{"formula": "Ca3P2O8", "sg": "R-3m", "xc": "DFT-PBEsol", "lattice constant a [Å]": 5.236, "lattice constant c [Å]": 18.58, "density [g/cm³]": 3.502, "mean distance to the nearest neighbour [Å]": 1.717, "mean distance from P to its 4 nearest neighbours [Å]": 1.548, "lab value": "a = 5.249, c = 18.674 Å, density 3.452 g/cm³ (γ (tuite structure), synthetic, X-ray density, powder X-ray diffraction)"}
{"formula": "PbSbAsO₆", "sg": "P312, trigonal", "xc": "DFT-PBEsol", "mean electron mass [electron masses]": 0.36}
{"formula": "tin dioxide (SnO₂)", "sg": "P6₃mc, hexagonal", "case": "2D form, 3-layer", "xc": "rev-vdW-DF2", "mean electron mass [electron masses]": 0.28}
{"formula": "NaPb₃(111) surface", "sg": "Pm3̄m, cubic", "case": "slab thickness = 16.8 Å", "xc": "DFT-PBE", "remark": "doubtful", "density of states within about 0.2 eV of the Fermi level [states/eV per atom]": 0.544}
{"formula": "HfZrSnSe₆", "sg": "P3m1, trigonal", "xc": "PBE+D3(BJ)", "lattice constant a [Å]": 3.768, "lattice constant c [Å]": 18.18}
{"formula": "ZrSiC₂", "sg": "P3m1, trigonal", "case": "neutral Zr_{Si} center (site 1 of 3), relative to the pure elements, supercell of 36 atoms", "xc": "DFT-PBE", "defect formation energy [eV]": -0.76}
{"formula": "InAlO₃", "sg": "R32, rhombohedral", "xc": "HSE06@PBE", "calculated band gap [eV]": 3.91}
{"formula": "Ga₂Al₂N₃P", "sg": "Pmm2, orthorhombic", "case": "neutral V_{N} center (site 2 of 3), relative to the pure elements, supercell of 32 atoms", "xc": "SevenNet-l3i5 (machine-learned potential)", "defect formation energy [eV]": 3.30}
{"formula": "Ga₂AlN₃(112̄0) surface", "sg": "P3m1, trigonal", "case": "slab thickness = 8.0 Å", "xc": "DFT-PBE", "surface energy [J/m²]": 1.88}
{"formula": "ordered Cs₀.₅Rb₀.₅I", "case": "(112̄0) thin film, approx. thickness: 11 Å, orientation: {110} (parent cubic basis), substitution: Tl for outermost Rb", "xc": "DFT-r2SCAN", "ionization potential [eV]": 5.59}
{"formula": "ordered Sn₀.₅Ge₀.₁₂₅Si₀.₃₇₅", "sg": "Pm, monoclinic", "xc": "DFT-PBE", "energy of formation [eV per atom]": 0.15}
{"formula": "ordered In₀.₅Ga₁.₅S₃", "sg": "R3, rhombohedral", "xc": "PET-OMat-S (machine-learned potential)", "shear modulus (Hill average) [GPa]": 21.80, "Young's modulus (Hill average) [GPa]": 59.68, "highest zone-centre vibration of the computed cell [cm⁻¹]": 341.4, "energy of mixing from In2S3 and Ga2S3 in the R-3c structure [meV/atom]": 10.51, "Poisson's ratio (Hill average)": 0.369, "longitudinal speed of sound in a polycrystal [km/s]": 4.922}
{"formula": "InAg2AuO2", "sg": "P21/m", "xc": "DFT-PBE", "mean distance from Au to its 2 nearest neighbours [Å]": 2.033, "mean distance from Ag to its 2 nearest neighbours [Å]": 2.118}
{"formula": "rock-salt HfC", "sg": "Fm-3m", "xc": "DFT-r2SCAN", "density of states within about 0.4 eV of the Fermi level [states/eV per atom]": 0.123, "shear modulus (Hill average) [GPa]": 194.6, "Young's modulus (Hill average) [GPa]": 461.8, "elastic constant C11 [GPa]": 516.2, "elastic constant C12 [GPa]": 110.6, "elastic constant C44 [GPa]": 189.2, "lab value": "shear modulus 186 GPa (average shear modulus), Young's modulus 464 GPa, C11 500 GPa, C12 114 GPa (B1 NaCl, 298 K), C44 180 GPa (B1 NaCl, 298 K)"}
{"formula": "CaMnBi₂", "sg": "P4/nmm, tetragonal", "xc": "DFT-PBEsol", "remark": "not the ground state", "lattice constant a [Å]": 4.508, "lattice constant c [Å]": 10.16, "density [g/cm³]": 8.251, "mean distance to the nearest neighbour [Å]": 3.013, "shortest distance between two atoms [Å]": 2.770, "lab value": "a = 4.498, c = 11.069 Å (295 K, neutron powder diffraction)"}
{"formula": "magnesium thioaluminate (MgAl₂S₄)", "sg": "R3̄m, rhombohedral", "case": "2D form, layer count 1", "xc": "DFT (LDA)", "electron affinity [eV]": 3.56}
{"formula": "ordered Mg₀.₈₇₅Zn₀.₁₂₅S", "sg": "Cmmm, orthorhombic", "case": "neutral V_{S} center (site 2 of 3), 32-atom supercell", "xc": "DFT-r2SCAN", "mean outward shift of the defect site's first shell of neighbours [Å]": -0.106, "largest shift of a host atom [Å]": 1.144}
{"formula": "WHfMo₂S₅Se₃", "sg": "Pm, monoclinic", "xc": "PBE+D3(BJ)", "density of states within about 0.4 eV of the Fermi level [states/eV per atom]": 0.272, "energy of mixing from WMo3S5Se3 and WHf3S5Se3 in the Pm structure [meV/atom]": 33.76}
{"formula": "VNbO₄(110) surface", "sg": "I4₁md, tetragonal", "case": "slab thickness = 4.7 Å", "xc": "DFT-PBEsol", "mean distance to the nearest neighbour [Å]": 1.852, "distance between the film's outermost nuclei [Å]": 4.449, "shortest distance between two atoms [Å]": 1.835}
{"formula": "zinc-blende Si₀.₅Ge₀.₅(110) surface", "case": "slab thickness 3.9 Å, H-passivated", "xc": "revPBE", "ionization potential [eV]": 4.94}
{"formula": "Hf₂TiCN₂", "sg": "P3m1, trigonal", "case": "Ge_{C} center, 1-in-4 replacement", "xc": "DFT-PBEsol", "density of states within about 0.4 eV of the Fermi level [states/eV per atom]": 0.300}
{"formula": "CoPt", "sg": "P2/m, monoclinic", "xc": "DFT-PBEsol", "density of states within about 0.2 eV of the Fermi level [states/eV per atom]": 1.064, "spin polarisation near the Fermi level [%]": -57.09, "largest spin moment on one atom [μB]": 1.830, "lab value": "CoPt (CuAuI type, P4/mmm): ordered moment 1.6 μB (for Co, atomically ordered)"}
{"formula": "MnCu₂(0001) surface", "sg": "P3̄m1, trigonal", "case": "slab thickness = 18.7 Å", "xc": "DFT-PBE", "remark": "doubtful", "surface energy [J/m²]": 1.55}
{"formula": "ordered Zr₁.₅Ti₀.₅N(010) surface", "sg": "Amm2, orthorhombic", "case": "slab thickness = 3.8 Å", "xc": "DFT-r2SCAN", "work function [eV]": 3.50}
{"formula": "Ga₂CS", "sg": "Cm, monoclinic", "case": "Cd_{Ga} center (3-fold site), +3.6% biaxial strain in the (101̄0) plane (indexed on the ordered cell), 1 in 16", "xc": "PBE+D4", "remark": "doubtful", "net spin moment of the cell [μB]": 0.000, "largest spin moment on one atom [μB]": 0.000}
{"formula": "HfZrO4", "sg": "Pban", "case": "In substituting for Hf, 1 in 4", "xc": "DFT-HSE06", "calculated widest gap near the Fermi level [eV]": 5.201, "calculated gap between filled and empty levels [eV]": 0.000, "net spin moment of the cell [μB]": 0.983, "largest spin moment on one atom [μB]": 0.070}
{"formula": "PbSb₂Te₄", "sg": "R3̄m, rhombohedral", "xc": "DFT-HSE06", "calculated band gap [eV]": 0.58}
{"formula": "MnP-type molybdenum monoarsenide(001) surface", "case": "slab thickness = 9.6 Å", "xc": "PW91", "remark": "doubtful: it includes the strain energy of another functional's geometry", "surface energy [J/m²]": 1.71}
{"formula": "rutile molybdenum dioxide", "xc": "DFT-PBEsol", "volume [Å³ per atom]": 11.3, "lab value": "volume 11.02 Å³/atom (diffraction)"}
{"formula": "V6GeSi", "sg": "Pm-3", "xc": "DFT-PBE", "lattice constant a [Å]": 4.729, "density [g/cm³]": 6.379, "mean distance to the nearest neighbour [Å]": 2.387, "mean distance from Ge to its 12 nearest neighbours [Å]": 2.658}
{"formula": "LuGaO3", "sg": "C2/m", "case": "(001) surface, 17.9 Å film", "xc": "PBE+D3(BJ)", "remark": "doubtful: it includes the strain energy of another functional's geometry", "surface energy [J/m²]": 1.81}
{"formula": "TaTiSi₂", "case": "(010) thin film, ≈10-Å-thick layer, indices in the ordered crystal's lattice basis", "xc": "DFT (LDA)", "work function [eV]": 4.42}